At the DFT-r2SCAN level, a neutral Au-on-As antisite in SrAu4As2 in P42/mnm (28-atom cell, from the pure elements) shows a formation enthalpy of -0.01 eV.
At the DFT-PBEsol level, AgInLaMg in No. 216 shows an average DOS within approximately ±0.4 eV of the Fermi level of 0.425 states/eV per atom.
According to PET-MAD-S 1.6 (machine-learned potential), AuIn2Pd8 in No. 12 has a volume per atom of 16.0 Å3/atom.
At the optPBE-vdW level, Au2CuSn3 in No. 11 shows an average DOS within approximately ±0.4 eV of the Fermi level of 0.360 states/eV per atom.
At the rVV10 level, Ge6Mn6Y in No. 191 shows an average DOS within approximately ±0.4 eV of the Fermi level of 0.581 states/eV per atom, a spin polarization ratio near the Fermi energy of 11.19 % and a largest on-site spin moment of 2.038 μ_B. Experimentally, Ge6Mn6Y (P6/mmm) has an ordered moment of 1.98 μB (for Mn, 2 K, neutron diffraction).
According to DFT-PBEsol, a BiPd2(10-10) slab in No. 189 (6.7 Å thin film) (remark: doubtful: the k-mesh, or the interpolation on it, may be too coarse) has a work function φ of 4.47 eV.
According to DFT-PBEsol, In6LaRh4 in No. 121 has an E_f of -0.43 eV per atom.
At the r2SCAN+D3(BJ)-ATM level, a Se_{Te} center (site 1 of 5) in Cd2Mg2Te5Zn in No. 8 (sublattice concentration 1/15) shows a calculated largest gap near E_F of 1.609 eV and a calculated gap between the highest occupied and lowest unoccupied levels of 1.609 eV.
At the PBEsol+D3(BJ) level, a sheet of SbSeCl in R-3m (5 layers) (remark: doubtful) shows an electron affinity χ of 5.52 eV.
At the HSEsol level, a CdS(11-20) slab in No. 160 (6.2 Å thin film) shows a calculated bandgap of 2.78 eV. In the lab, bulk CdS (phase not stated) shows a band gap of 2.43 eV (298 K, direct, bulk value).
At the DFT (LDA) level, RbMg3CdP3 in Pmm2 shows a conduction-band effective mass of 0.34 mₑ.
At the SevenNet-0+D3(BJ) (machine-learned potential) level, Al2BP3 in No. 44 shows a volume per atom of 17.0 Å3/atom.